Crystal, Symmetry, Case, Functional, Remark, Result, experiment
InGaAlAs3, "P3m1, trigonal", -, PET-OMat-S (machine-learned potential), -, energy of formation -0.32 eV/atom, -
WMoO6, "P4mm, tetragonal", P = 3 GPa, GGA-PBE, -, change in volume -2.536 %, -
NaAlTe2, "I4/mcm, tetragonal", under biaxial strain of -0.5% in the (001) plane, GGA-PBEsol, -, volume 27.7 Å³/atom, -
WMo3S6Se2, "Pm, monoclinic", under uniaxial strain of +0.5% in the [010] direction, r2SCAN+D3(BJ), -, "hole mass (harmonic mean over directions) 0.748 m_e; energy relative to the unstrained cell 0.265 meV/atom; uniaxial stress, positive in tension 1.034 GPa", -
SnSi4C5, "Cm, monoclinic", under uniaxial strain of -0.5% in the [010] direction, GGA-PBEsol, -, mean electron mass 0.29 m_e, -
PbCdSeTe, "R3m, rhombohedral", under uniaxial strain of -0.8% in the [0001] direction, GGA-PBEsol, without LO-TO splitting, top optical phonon 131 cm-1, -
Pt10Tl2AsP, "Pmmm, orthorhombic", -, PET-OMAD-S (machine-learned potential), -, volume 16.2 Å³/atom, -
In2PAs, Pmn21, -, r2SCAN+rVV10, -, theoretical band gap 0.54 eV, -
silver (Ag), -, -, r²SCAN, -, density of states within about 0.2 eV of the Fermi level 0.258 states/eV per atom; mean Fermi velocity 14.70 10⁵ m/s; shear modulus (Hill average) 30.90 GPa; Young's modulus (Hill average) 84.34 GPa; Poisson's ratio (Hill average) 0.365; longitudinal speed of sound in a polycrystal 3.746 km/s, "shear modulus = 29 GPa (polycrystal, cast block, average over directions, torsion), Young's modulus = 75.8 GPa (fcc), Poisson's ratio = 0.37 (fcc, 298 K), longitudinal speed of sound = 3.63 km/s (ultrasonic)"
HfTiS4, "Pc, monoclinic", -, GGA-PBEsol, doubtful: it includes the strain energy of another functional's geometry, energy of formation -1.45 eV/atom, -
CuBiF4, R-3m, -, MS2, -, mean electron mass 0.93 m_e, -
SrTe2, "I4/mcm, tetragonal", -, r²SCAN, -, theoretical band gap 0.54 eV, -
Mn2PdZn, "P4/mmm, tetragonal", at the lattice parameters of Mn2AuZn, revTPSS, -, net moment 2.06 μB/atom, -
marcasite-type osmium diphosphide, -, under uniaxial strain of +0.8% in the [010] direction, HSE03, -, theoretical smallest direct gap 1.754 eV, -
La4PdCuO8, C2/m, -, GGA-PBE, -, energy of formation -2.44 eV/atom, -
FePdNi, "Imm2, orthorhombic", under uniaxial strain of -3% in the [010] direction, WC, -, density of states within about 0.2 eV of the Fermi level 0.699 states/eV per atom; mean Fermi velocity 3.737 10⁵ m/s; spin polarisation near the Fermi level -54.91 %; largest spin moment on one atom 2.886 μB, -
SrPbSe2, "R-3m, rhombohedral", -, LDA, -, energy of formation -1.41 eV/atom, -
Tl2TiF6, "P-3m1, trigonal", -, PET-OMat-S (machine-learned potential), -, volume 17.4 Å³/atom, -
wurtzite CdTe, P63mc, +0.5% uniaxial strain along [1-100], LDA, -, "hole mass (harmonic mean over directions) 0.154 m_e; energy relative to the unstrained cell 0.110 meV/atom; uniaxial stress, positive in tension 0.215 GPa", unstrained CdTe (F-43m): hole mass = 0.63 m_e
Fe2GeO4, Fd-3m, -, optB88-vdW, -, density of states within about 0.4 eV of the Fermi level 0.473 states/eV per atom; spin polarisation near the Fermi level -98.74 %; largest spin moment on one atom 3.552 μB, "ordered moment = 3 μB (for Fe, give or take 0.1, in a non-coplanar order with six propagation vectors, by neutron diffraction, on a single crystal)"
WGe2, I4/mmm, -, PBE+D3(BJ), -, density of states within about 0.2 eV of the Fermi level 0.280 states/eV per atom; mean Fermi velocity 4.675 10⁵ m/s, -
CsPbBrCl2, P4/mmm, -1% biaxial strain in the (100) plane, GGA-PBEsol, -, "hole mass (harmonic mean over directions) 0.143 m_e; energy relative to the unstrained cell 1.772 meV/atom; mean in-plane stress, positive in tension -0.655 GPa", -
CoCuSbP, "P3m1, trigonal", -, RPBE, -, energy of formation -0.05 eV/atom, -
HfZrO4, P-4m2, +2.4% uniaxial strain along [001], PET-MAD-S 1.6 (machine-learned potential), -, "energy relative to the unstrained cell 5.584 meV/atom; uniaxial stress, positive in tension 6.378 GPa", -
Hf3ZrO8, "P-4m2, tetragonal", -, revPBE, -, volume 11.6 Å³/atom, -
Fe2RuPd2Ni3, Pmm2, -, GGA-PBE, -, longest distance from Ni to its first shell of neighbours 2.664 Å, -
germanium dioxide (GeO2), "Pccn, orthorhombic", under biaxial strain of +1.5% in the (001) plane, PET-OMAD-S+D3(BJ) (machine-learned potential), -, "energy relative to the unstrained cell 2.577 meV/atom; mean in-plane stress, positive in tension 1.824 GPa", -
C15 ZrV2, "Fd-3m, cubic", -, GGA-PBEsol, -, energy of formation 0.04 eV/atom, -
PbGe2SeTe2, "P3m1, trigonal", -, LDA, -, energy of formation -0.22 eV/atom, -
Au, Fm-3m, -, revPBE, -, bulk modulus 126 GPa, bulk modulus = 165 GPa (typical value)
δ-gallium selenide, -, "uniaxial [11-20] strain of +1%, laterally clamped", LDA, -, hole mass (harmonic mean over directions) 0.195 m_e, "GaSe (P63mc): hole mass = 1.17 m_e (film, 3 layers, in the basal plane, room-temperature ARPES)"
NaZn2Ge2, "I4/mmm, tetragonal", under uniaxial strain of +2% in the [001] direction, PBE+D3(BJ), -, "density of states within about 0.2 eV of the Fermi level 0.192 states/eV per atom; energy relative to the unstrained cell 2.307 meV/atom; uniaxial stress, positive in tension 2.034 GPa", -